DFT results

With DFT (PBEsol), we obtain for ordered Ga0.5Al0.5BP2 [No. 6] ((100) in-plane biaxial strain of -1.6%) (remark: without LO-TO splitting) a highest phonon wavenumber at q = 0 (without LO–TO splitting) of 735 cm⁻¹.
Calculations on ordered In0.75Ga0.25SbSe [No. 8] with r2SCAN+D3(BJ) yield a cell volume per atom of 32.5 Å3/atom.
With MS2, we obtain for Tl2MoCl6 [No. 225] a magnetization M of 0.22 Bohr magnetons per atom.
Calculations on Sc2AsSe [P63/mmc] with HSE06 hybrid DFT yield a calculated energy band gap of 0.00 eV.
With LAK, we obtain for InB4P4Sb [No. 82] (at the lattice parameters of GaB4P4Sb) a calculated energy band gap of 1.47 eV.
When K2PdCl4 (P4/mmm) is measured, the volume is 28.77 Å³/atom (diffraction). Calculations on K2PdCl4 [No. 123] with AM05 yield a cell volume per atom of 28.7 Å3/atom.
With HSE06 hybrid DFT, we obtain for TaNi6Si4 [No. 187] a cell volume per atom of 11.6 Å3/atom.
Calculations on MgLaAgSi2 [No. 22] with r2SCAN+SOC yield a mean density of states in a window of roughly ±0.4 eV centred on EF of 0.358 states/eV per atom.